Calculated properties

- Sr2PAt (R-3m), V_{Sr} (q = 0), calculated in a cell of 28 atoms: r²SCAN calculated widest gap near the Fermi level 1.597 eV, calculated gap between filled and empty levels 0.425 eV
- SnGe3SeTe3 (Pm): r²SCAN calculated widest gap near the Fermi level 0.537 eV, calculated gap between filled and empty levels 0.537 eV
- Y4Ir2Pd (R-3m): r²SCAN-L density of states within about 0.2 eV of the Fermi level 0.509 states/eV per atom
- MgSc5Ir4 (P4/mmm), (101) surface, 12.3 Å film: LDA work function 3.27 eV
- HC2N3 (Cmc21), (110) surface, 11.6 Å film: PBEsol surface energy 0.40 J/m2
- Mg5Ni (P-62m), Co_{Ni}, 1 of 6 replaced: LDA (remark: doubtful) net spin moment of the cell 0.548 μB
- As2SSe2 (C2/m): HISS calculated widest gap near the Fermi level 1.360 eV, calculated gap between filled and empty levels 1.360 eV [measured: As2SSe2 (amorphous): optical gap = 1.62 eV (298 K, photon energy where absorption coefficient is about 8 cm-1, optical transmission)]
- MoAl5 (P6322), Bi substituting for Mo, 1 in 8: LDA density of states within about 0.4 eV of the Fermi level 0.315 states/eV per atom
- cubic perovskite strontium ferrate(IV), N_{O}, 1 of 24 replaced: r²SCAN lattice constant a 3.822 Å, mean distance from the doped site to its 2 nearest neighbours 1.858 Å, change in volume per atom -0.413 %
- monoclinic lithium zirconium oxide: r²SCAN formation energy -3.02 eV/atom [measured: formation enthalpy = -3.0405 eV/atom (298.15 K)]
- C49 titanium disilicide(110), 10.2-Å-thick slab: r²SCAN surface energy 1.97 J/m2
- Co4Ni, (110) surface slab, thickness ≈ 8 Å, indexed as {210} in the underlying cubic cell, Fe substituted for the outermost Co: PBEsol+DMFT largest lasting moment of a d shell in the paramagnet 2.737 μB, largest instantaneous moment of a d shell 2.891 μB
- ruthenia (P42/mnm): PBEsol volume 10.3 Å³/atom [measured: volume = 10.45 Å³/atom (diffraction)]
- TiMoC (R3m): r²SCAN lattice constant a 3.037 Å, lattice constant c 14.30 Å, density 6.797 g/cm³, mean distance to the nearest neighbour 2.103 Å, shortest distance between two atoms 2.102 Å
- TiSn2O6 (P42/mnm), F_{O} (site 2 of 2), 1 of 24 replaced: r²SCAN+D3(BJ)-ATM net spin moment of the cell 1 μB, largest spin moment on one atom 0.229 μB
- TaPd9Ga2 (P4/mmm), neutral Pd vacancy (site 4 of 4), 48-atom cell: BEEF-vdW (remark: doubtful: the cells may differ in a second way, such as a distortion that only some of them made, so their differences needn't come from the stated change) density of states within about 0.4 eV of the Fermi level 0.385 states/eV per atom
- Ba5Ge2Bi (I4/mcm), V_{Ba} (q = 0) (14-fold site), calculated in a cell of 32 atoms: r²SCAN mean outward shift of the defect site's first shell of neighbours -0.081 Å, largest shift of a host atom 0.299 Å
- Ga2TeSe (P-1), Se_{Ga} (q = 0) (site 4 of 4), supercell size: 32 atoms, reference: pure elements: LDA (remark: doubtful: it includes the strain energy of another functional's geometry) formation energy 1.73 eV
- Rb2PoBr6 (Fm-3m): PBEsol formation energy -1.25 eV/atom
- Hf2CuSi4 (Cmcm): r²SCAN calculated band gap 0.00 eV
- IrZn2Ge(0001) (P63/mmc), 12.3-Å-thick slab: PBEsol work function 3.96 eV
- Cu3AsS4 (Pmn21), In substituting for Cu (site 2 of 2), 1 in 12: PBEsol substitution energy 0.35 eV
- FeGa2Al6(10-10) (P-62m), 6.1-Å-thick slab: r²SCAN work function 4.28 eV
- Mg3Zn3Ga2 (Cmcm), (110) surface, 7.7 Å film: r²SCAN mean distance to the nearest neighbour 2.618 Å, distance between the film's outermost nuclei 6.071 Å, shortest distance between two atoms 2.481 Å
- neptunium diarsenide(100) (P4/nmm), 7.8-Å-thick slab: LDA magnetic moment 1.00 μB/atom
- PtAg3Zn4 (P4/mmm), (110) surface, 10.2 Å film: optPBE-vdW (remark: doubtful: it includes the strain energy of another functional's geometry) surface energy 1.03 J/m2
- HfNbN2 (Pbcm), Nb_{Hf} (q = 0), supercell size: 32 atoms, reference: pure elements: r²SCAN formation energy 1.18 eV
- In2MnZr2S6(010) (C2/m), 10.9-Å-thick slab: PBEsol (remark: not the ground state) ionization potential 4.97 eV
- Sc3Zr2Co2(001) (C2/m), 7.4-Å-thick slab: HSE06 density of states within about 0.2 eV of the Fermi level 0.851 states/eV per atom
- NpSe3 (P21/m), sheet, 1 layer: rVV10 calculated band gap 0.00 eV
- iron monoarsenide, (001) surface slab, approximately 9 Å thick: HSE06 (remark: not the ground state) calculated band gap 0.00 eV
- cuprous hexafluoroantimonate (Fm-3m): r²SCAN density of states within about 0.4 eV of the Fermi level 0.337 states/eV per atom, spin polarisation near the Fermi level -29.61 %, largest spin moment on one atom 0.091 μB